Computed values

tetragonal SiS2 (I-42d) was studied in r²SCAN, where its volume equals 22.3 Å3/atom. As measured, it has a volume of 21.34 Å³/atom (diffraction).
Within mTASK, BaCoCu2O4 (P4/mmm) is found to have a computed energy gap of 0.00 eV.